Calculations on T2-MgAl2C2 with LAK yield a volume of 11.3 Å³/atom. As measured, MgAl2C2 (P-3m1) has a volume of 11.49 Å³/atom (298 K, diffraction).
Calculations on half-Heusler LiCdP (F-43m) with WC yield a volume of 18.5 Å³/atom.